According to PBEsol, Ti7C2N5 (No. 12) has a volume of 9.5 Å³ per atom.
At the PBEsol level, lonsdaleite-type tin shows a volume of 34.8 Å³ per atom. Experiment gives Sn (I41/amd) a volume of 27.05 Å³/atom (diffraction).
According to PBEsol+D3, copper aluminum ditelluride (110) (No. 122) (t_film = 4.3 Å) (remark: doubtful: it includes the strain energy of another functional's geometry) has a surface energy of 0.52 J/m².
According to PBEsol, Cu substituting for Ni (Cu_Ni) (site 1 of 3) in Fe3PdPt3Ni5 (No. 47) (10% Cu substitution) has a lattice constant a of 3.686 Å, a lattice constant b of 3.726 Å, a lattice constant c of 10.80 Å, a mean distance from the doped site to its 12 nearest neighbours of 2.559 Å and a change in volume per atom of 0.384 %.